DFT results

compound & symmetry & system & method & calculated energy gap [eV] & expt. \\
\hline
1T-hafnium disulphide & P-3m1, #164 & free-standing 2D crystal, 5 layers & HSE06@PBE & 1.9 & bulk HfS2 (1T, CdI2-type, P-3m1): band gap 1.99 eV (300 K, optical absorption) \\
D023-ZrGa3 (100) & - & 8.0 Å film & DFT-PBE & 0.0 & - \\